DFT results

An isolated sheet of zirconium triselenide (ZrSe3) [No. 11] (1 monolayer) was studied in r²SCAN+rVV10, where its IP equals 5.5 eV.
Within PBEsol, a B1 lead monosulfide(110) slab (slab thickness = 12.5 Å) is found to have a surface energy γ of 0.4 J/m².
Within PBE, substitutional Ge on the Ga site in a sheet of InGaSSe (substituted fraction x = 1/9) (remark: doubtful: the moment doesn't fit the electron count, so bands are partly filled on this k-mesh) is found to have a net spin magnetic moment per cell of 0.500 μ_B and a maximum atom-resolved spin moment of 0.061 μ_B.
When bulk PtCo (phase not stated) is measured, the band gap is 0 eV (metallic, no gap). Within PBEsol, the (11-20) surface of L11 PtCo [R-3m] (8.1 Å film) is found to have a calculated E_gap of 0.0 eV.
Within PBE, an isolated sheet of BiSbSe3 is found to have an EA of 5.1 eV.
MgHgS2 [R3m] was studied in PBEsol, where its calculated largest eigenvalue gap in the neighborhood of the Fermi level equals 0.591 eV and its calculated occupied-unoccupied gap equals 0.591 eV.
Experimentally, bulk CsCdBr3 (P63/mmc) has an optical gap of 4.1 eV (experimental value quoted from earlier work). Within PBE, a CsNiCl3-type cesium cadmium tribromide(10-10) slab (slab thickness = 6.6 Å) is found to have a calculated minimum direct band gap of 3.185 eV.
Within PBEsol, a neutral Ta vacancy in Cd2Ta2O7 [Fd-3m] (44-atom cell) is found to have a maximum atom-resolved spin moment of 0.791 μ_B.
a TlBiSeTe(11-20) slab [No. 160] (slab thickness = 8.7 Å) was studied in PBE, where its IP equals 4.6 eV.
Within r²SCAN+D3(BJ), Bi substituting for Se in W2SSeTe2 [P3m1] (1 in 4) is found to have a unit-cell parameter a of 3.386 Å, a c-axis lattice parameter of 13.62 Å, an average bond length at the dopant site (3 nearest neighbors) of 2.855 Å and a ΔV_atom/V_atom of 1.591 %.
Within PBE+D3, a beta-trigermanium tetranitride(0001) slab [No. 176] (slab thickness = 4.7 Å) is found to have a calculated minimum direct band gap of 0.406 eV.
Within LDA, an isolated sheet of Hf2ZrS6 [No. 12] (2-layer stack) is found to have a calculated E_gap of 0.9 eV.
Ca2PbTiO6 [No. 87] was studied in PBEsol, where its formation enthalpy equals -2.4 eV/atom.
Within LDA, substitutional Zn on the Al site (11-fold site) in delta-Al3Ni2 (substituted fraction x = 1/18) (remark: doubtful: it includes the strain energy of another functional's geometry) is found to have a substitution energy E_sub of 0.9 eV.
a CoPtNi(11-20) slab [No. 156] (slab thickness = 3.9 Å) was studied in PBEsol, where its density of states within about 0.2 eV of the Fermi energy equals 1.387 states/eV per atom, its spin polarization near the Fermi level equals -67.07 % and its maximum atom-resolved spin moment equals 2.049 μ_B.
BaCaW2O8 [No. 82] was studied in HSE06@PBE, where its calculated largest eigenvalue gap in the neighborhood of the Fermi level equals 6.006 eV and its calculated occupied-unoccupied gap equals 6.006 eV.